CoZrSi (P4/nmm); r2SCAN; volume 15 Å³ per atom
MgCa3Te4 (P4/mmm); r²SCAN+rVV10; bulk modulus 43 GPa
Sr2MoO5 (P1); r2SCAN; elastic constant (C11) 108 GPa; elastic constant (C12) 39.8 GPa; elastic constant (C13) 38.7 GPa; elastic constant (C22) 68.5 GPa; elastic constant (C23) 46.9 GPa; elastic constant (C33) 104 GPa
RuMnHf2 (Fm-3m); r2SCAN; volume 17 Å³ per atom
NaZnScS3O12 (R3c); r2SCAN; nearest neighbours (S–O) 1.46 Å; nearest neighbours (Zn–O) 2.03 Å; nearest neighbours (Sc–O) 2.05 Å; nearest neighbours (Na–O) 2.39 Å
KYSe2O6 (Pnma); HSE06; calculated least direct gap 5.71 eV; calculated band gap with spin-orbit coupling 5.70 eV
ZnPtRuHf (F-43m); r2SCAN; wavelength (dip in reflectance) 480 nm; reflectance (dip in reflectance) 41 %
Hf4Rh2In5 (P2/m); r2SCAN; mean Bader basin volume (Hf) 15.7 Å³; mean Bader basin volume (Rh) 20.9 Å³; mean Bader basin volume (In) 24.8 Å³
Ga2ZnAg4Mg2 (C2/m); r2SCAN; states at the Fermi level per eV per atom of its element (Ag 4d) 0.037; states at the Fermi level per eV per atom of its element (Zn 3d) 0.006; states at the Fermi level per eV per atom of its element (Ga 4s) 0.097; states at the Fermi level per eV per atom of its element (Ga 4p) 0.39
Sn4Pd2Rh (R-3m); r2SCAN; width of hyperbolic range 0.00 eV; mean interband ε2 from 800 to 2500 nm 25
Bi2In3Mg (I41/amd); r²SCAN+rVV10; states at the Fermi level per eV per atom of its element (In 5s) 0.16; states at the Fermi level per eV per atom of its element (In 5p) 0.35; states at the Fermi level per eV per atom of its element (Bi 6s) 0.049; states at the Fermi level per eV per atom of its element (Bi 6p) 0.30
ZrZnGe (I4/mmm); r2SCAN; states at the Fermi level per eV per atom of its element (Zr 4d) 0.63; states at the Fermi level per eV per atom of its element (Zn 3d) 0.013; states at the Fermi level per eV per atom of its element (Ge 4s) 0.014; states at the Fermi level per eV per atom of its element (Ge 4p) 0.29
Mn2CoSr4O9 (P1); r²SCAN+U; volume 13 Å³ per atom [measured: Mn2CoSr4O9 (P321): volume = 12.97 Å³/atom (diffraction)]
AlZnHf2 (Amm2); r2SCAN; interband ε2 (0.5 eV) 43; interband ε2 (0.75 eV) 25; interband ε2 (1 eV) 16; interband ε2 (1.25 eV) 15; interband ε2 (1.5 eV) 16; interband ε2 (2 eV) 13
CdCa2Sb2 (Pnma); r²SCAN+rVV10 shifted to the HSE06 gap; refractive index at long wavelengths 3.33; electronic permittivity 11.1; refractive index at 589 nm 4.40; birefringence at long wavelengths 0.162; birefringence at 589 nm 0.589; onset of direct absorption at 1 per μm 1.32 eV
AlZn2Au7 (P3m1); r2SCAN; mean Bader basin volume (Au) 21.4 Å³; mean Bader basin volume (Zn) 11.1 Å³; mean Bader basin volume (Al) 6.3 Å³
Y3RuO7 (C2221); r2SCAN; bulk over shear modulus 1.76; longitudinal sound speed 6.79 km/s; transverse sound speed 3.86 km/s; mean sound speed 4.29 km/s; Debye temperature 544 K; minimum lattice thermal conductivity 1.5 W/(m K)
EuNa4Ge2Te6 (C2); r²SCAN+rVV10 shifted to the HSE06 gap; refractive index at 589 nm (nearly perpendicular to the bc plane) 2.44; refractive index at 589 nm (at 8° from c) 2.42; refractive index at 589 nm (at 8° from b) 2.52
CuMg3Sc4 (P4/mmm); r2SCAN; mean Bader charge (Sc) 0.99 e; mean Bader charge (Mg) -0.57 e; mean Bader charge (Cu) -2.23 e
TaNb14Pd (Cmmm); r2SCAN; field gradient Vzz (Ta) 26.2 ×10²¹ V/m²; field gradient's asymmetry (Ta) 0.25; quadrupole coupling size (Ta) 2006 MHz; highest NQR line (Ta) 427 MHz; field gradient Vzz (Pd) 3.18 ×10²¹ V/m²; field gradient's asymmetry (Pd) 0.30
Au3CuLa2 (Pmm2); r2SCAN (remark: metallic, and in good metals electrons carry most of the heat); bulk over shear modulus 5.00; longitudinal sound speed 3.09 km/s; transverse sound speed 1.23 km/s; mean sound speed 1.39 km/s; Debye temperature 144 K; minimum lattice thermal conductivity 0.38 W/(m K)
ZnCu5 (P-62m); r2SCAN; field gradient Vzz (Zn) 0.36 ×10²¹ V/m²; field gradient's asymmetry (Zn) 0.00; quadrupole coupling size (Zn) 1.05 MHz; highest NQR line (Zn) 0.316 MHz
Cs2CaF4 (I4/mmm); r2SCAN; electron mass (in the ab plane) 0.47 m_e; electron mass (along c) 0.55 m_e
Co5TiMg2B2 (P4/mbm); r2SCAN; unscreened plasma energy of free electrons 3.10 eV; least unscreened plasma energy over polarisations 2.51 eV; lowest plasmon 16.77 eV; sunlight absorbed by an opaque piece 46 %; daylight through a 10 nm film 22 %; width of hyperbolic range 0.00 eV
Sr3Fe2TeO9 (P-3c1); r2SCAN; mean spins with what they induce (Fe) 4.7 μB
CoNi3S4 (P-43m); r2SCAN; site moments (Co) 1.47 μB
Ga8In3Ag3 (Immm); r2SCAN; interband ε2 (0.5 eV) 172; interband ε2 (0.75 eV) 122; interband ε2 (1 eV) 81; interband ε2 (1.25 eV) 62; interband ε2 (1.5 eV) 51; interband ε2 (2 eV) 28
BiLa2H2I (P-3m1); r²SCAN shifted to the HSE06 gap; calculated onset above band gap 0.04 eV; onset of direct absorption at 10 per μm 1.91 eV; direct absorption at 589 nm 21 per μm; efficiency of an ideal solar cell 0.5 μm thick by direct absorption 28.9 %
C8H8Br4 (P21/c); r²SCAN+rVV10; nearest neighbours (C–H) 1.09 Å; nearest neighbours (C–C) 1.34 Å; nearest neighbours (C–Br) 1.90 Å
KNa6Au4 (P-6m2); r2SCAN; unscreened plasma energy of free electrons 3.13 eV; least unscreened plasma energy over polarisations 3.01 eV; lowest plasmon 7.38 eV; plasmonic quality −ε1/ε2 at 633 nm 0.35; sunlight absorbed by an opaque piece 46 %; daylight through a 10 nm film 52 %
Rh6V5Ge (Immm); r2SCAN (remark: metallic, and in good metals electrons carry most of the heat); bulk over shear modulus 2.01; longitudinal sound speed 6.25 km/s; transverse sound speed 3.42 km/s; mean sound speed 3.81 km/s; Debye temperature 476 K; minimum lattice thermal conductivity 1.3 W/(m K)
Ti3O3N2 (Cm); r2SCAN; gap slope with pressure 2.6 meV/GPa; calculated gap slope with log volume -0.50 eV; calculated least direct gap slope with log volume -0.80 eV; hydrostatic bulk modulus 195 GPa